tetragonal CsAuBr3 perovskite by PBEsol -> mean atomic volume 32.9 Å3/atom
hcp Hf [P63/mmc], -1% biaxial strain in the (0001) plane by PET-OMat-S (machine-learned potential) -> mean atomic volume 22.1 Å3/atom [expt.: unstrained Hf (P63/mmc): volume = 22.38 Å³/atom (diffraction)]
HgZnSe<sub>2</sub> [R3m, rhombohedral] by LDA -> mean atomic volume 25.1 Å3/atom
wurtzite MgSe, at 3 GPa by PBEsol -> mean atomic volume 24.7 Å3/atom
Nb [Im-3m], at 8 GPa by GFN1-xTB (tight binding) -> mean atomic volume 17.9 Å3/atom [expt.: Nb (Im-3m) at ambient pressure: volume = 17.98 Å³/atom (diffraction)]
InBPSb [R3m, rhombohedral] by PBEsol -> mean atomic volume 21.5 Å3/atom
CsCl-type IrAl by RPBE -> mean atomic volume 13.9 Å3/atom
ZnTe [F-43m, cubic], -1.2% biaxial strain in the (001) plane by revPBE+D3(BJ) -> mean atomic volume 27.5 Å3/atom [expt.: unstrained ZnTe (F-43m): volume = 28.22 Å³/atom (diffraction)]
K<sub>2</sub>CuBr<sub>4</sub> [P4/mmm, tetragonal] by LDA -> mean atomic volume 29.2 Å3/atom
TiWC [P3m1, trigonal] by PET-OMat-S (machine-learned potential) -> mean atomic volume 12.7 Å3/atom
antifluorite Na2S [Fm-3m], +2% biaxial strain in the (001) plane by LDA -> mean atomic volume 22.6 Å3/atom [expt.: unstrained Na2S (Fm-3m): volume = 23.39 Å³/atom (diffraction)]
NaYS<sub>2</sub> [R-3m, rhombohedral], at 0.5 GPa by PBEsol -> mean atomic volume 21.8 Å3/atom [expt.: NaYS2 (R-3m) at ambient pressure: volume = 22.49 Å³/atom (302 K, diffraction)]